DFT results

ordered ZnSn0.5Si0.5O3 in R3 | vdW-DF | atomic volume: 10.7 Å^3/atom
Co2 Ta1 in I41/amd | DFT-PBEsol | atomic volume: 12.3 Å^3/atom; vs expt.: Co2 Ta1 (Fd-3m): volume = 12.59 Å³/atom (diffraction)
Na3GaI4 in I4/mmm | AM05 | atomic volume: 34.6 Å^3/atom
Na2La2NCl5 in I4/mmm | r²SCAN+D3(BJ) | atomic volume: 27.1 Å^3/atom